Computed values

formula; space group; system; theory; remark; result; lab value
InAl₂As₃; Imm2, #44; -; PET-OMAD-S (machine-learned potential); -; volume per atom 25 Å³/atom; -
HfMoNb2Ge2; I4mm; -; DFT (PBEsol); -; enthalpy of formation -0.4 eV atom⁻¹; -
LiBaAs; P6₃/mmc, #194; -; DFT (LDA); -; enthalpy of formation -1.1 eV atom⁻¹; -
GeSi₃; P2/m, #10; -0.5% equibiaxial strain in (010); hybrid DFT (HSE06); without LO-TO splitting; highest-frequency Γ mode without LO–TO splitting 516 cm^-1; Si0.75Ge0.25 (diamond-type random alloy, Fd-3m): highest zone-centre phonon 502 cm⁻¹ (film, 300 K, Raman scattering)
Rb₂AlH₅; P4/mmm, #123; -; HSE12; -; "calculated E_g (direct) 4.008 eV; hole eff. mass (directional harmonic avg.) 0.958 m_e"; -
HfZrTiS6; P3m1; -1.5% uniaxial strain along [11-20]; r2SCAN+D3(BJ); -; calculated E_g (direct) 0.673 eV; -
Nb₃V₂Cr; Cmmm, #65; -; HSEsol; -; volume per atom 15 Å³/atom; -
InAl₄As₃Bi₂; Imm2, #44; -; DFT (r2SCAN); -; "ρ 5.249 g/cm3; average nearest-neighbor distance 2.579 Å; lattice parameter along the a axis 4.264 Å; b lattice parameter 4.265 Å; unit-cell parameter c 30.11 Å; ⟨d_NN⟩ (Bi site, 4-fold coordination) 2.700 Å"; -
Nb₃MoS₈; R3m, #160; -1.5% equibiaxial strain in (0001); rVV10; -; volume per atom 19 Å³/atom; -
Hg₂ZnSSe₂; P3m1, #156; -; DFT (r2SCAN); without LO-TO splitting; highest-frequency Γ mode without LO–TO splitting 314 cm^-1; -
arsenic triselenide; P-3m1, #164; pressurized to 1 GPa; rev-vdW-DF2; doubtful: two programs disagree under rev-vdW-DF2; calculated bandgap 0.3 eV; As2Se3 (amorphous) at ambient pressure: optical gap 1.8 eV (300 K, optical absorption)
Mg₃Al₃Sb₃SO₂; Cm, #8; -; HSEsol; -; volume per atom 22 Å³/atom; -
IrAgCu2; P4/mmm; at 10 GPa; HISS; -; calculated bandgap 0.0 eV; -
TaRu₃Ge₂; P4/mmm, #123; -; HSEsol; -; D(E) averaged from about 0.2 eV below to about 0.2 eV above E_F 0.371 states/eV per atom; -
Mo₂Sn₃Pb; Fmm2, #42; -; DFT (PBEsol); -; volume per atom 21 Å³/atom; -
Ti₂V₃S₄Se₆; P3m1, #156; -; rVV10; -; "ρ 4.627 g/cm3; average nearest-neighbor distance 2.480 Å; lattice parameter along the a axis 3.431 Å; unit-cell parameter c 29.95 Å; ⟨d_NN⟩ (V site, 6-fold coordination) 2.487 Å"; -
Ga₃Al₂AsSb₄; Imm2, #44; -; DFT (PBEsol); -; lowest zone-center optical phonon frequency (negative if imaginary) 44.37 cm^-1; -
Zr₈LiPdAg₂; I4/mmm, #139; -; DFT (r2SCAN); -; "lattice parameter along the a axis 4.598 Å; unit-cell parameter c 23.62 Å; ρ 7.044 g/cm3; average nearest-neighbor distance 2.982 Å; shortest Zr nearest-neighbour distance 2.947 Å; largest Zr–ligand distance in the first coordination shell 3.251 Å"; -
VSnS₂Se₂; Pm, #6; pressurized to 6 GPa; rVV10; -; magnetization M 0.1 Bohr magnetons per atom; -
Fe₂SiGe; P4/mmm, #123; -; DFT (PBEsol); -; Θ_D (elastic) 498.0 K; -
K₅InO₄; P2/m, #10; -; SevenNet-l3i5 (machine-learned potential); doubtful: it relaxed to a cell whose proportions differ from the given one's by over 8%; lowest zone-center optical phonon frequency (negative if imaginary) -78.31 cm^-1; -
NbCu; Cmcm, #63; at the lattice parameters of NbIr; DFT (PBEsol); -; "average nearest-neighbor distance 2.665 Å; ⟨d_NN⟩ (Cu site, 11-fold coordination) 2.760 Å"; -
K₂MgZn₂Se₄; C2/m, #12; -; DFT (r2SCAN); -; "mean clamped-ion dielectric constant 4.747; n_∞ (orientational average) 2.179"; -
VMn₃Ga₂C₂; P3m1, #156; -; PBEsol+DMFT; -; "maximum dynamically screened moment of a d shell in the paramagnetic state 1.844 μ_B; largest equal-time local magnetic moment of any d shell 2.548 μ_B"; -
aluminum phosphide; P4₂/mnm, #136; -3% equibiaxial strain in (100); r2SCAN+D3(BJ)-ATM; -; low-frequency dielectric constant 10; unstrained AlP (F-43m): static permittivity 9.8 (300 K)
InAl₄P₅; Imm2, #44; -; AK13; -; effective mass of electrons 0.47 m_e; -
RbKLi₂Te₂; P4mm, #99; -; GAM; doubtful; hole eff. mass (directional harmonic avg.) 0.933 m_e; -
Ca₄Au₄AsP₃; Fmm2, #42; -; HISS; -; calculated bandgap 0.0 eV; -
LaNi₃Cu₂; P6/mmm, #191; +1.2% equibiaxial strain in (0001); MS-B86bl; -; D(E) averaged from about 0.2 eV below to about 0.2 eV above E_F 0.594 states/eV per atom; -
zinc-blende gallium arsenide; -; +1.5% axial strain in the [001] direction; DFT (r2SCAN); -; "ρ 5.245 g/cm3; average nearest-neighbor distance 2.459 Å; shortest As nearest-neighbour distance 2.459 Å; largest As–ligand distance in the first coordination shell 2.459 Å; average strain perpendicular to the loading direction -0.432 %"; unstrained GaAs (F-43m): density 5.34 g/cm³ (single crystal)
In3GaSe2S2; R3m; +1% biaxial strain in the (0001) plane; rVV10; -; volume per atom 28 Å³/atom; -
Zr₃Si; Pm-3n, #223; -; SevenNet-l3i5 (machine-learned potential); -; enthalpy of formation -0.5 eV atom⁻¹; Zr3Si (P42/n): formation enthalpy -52 kcal/mol (single crystal, 298.15 K)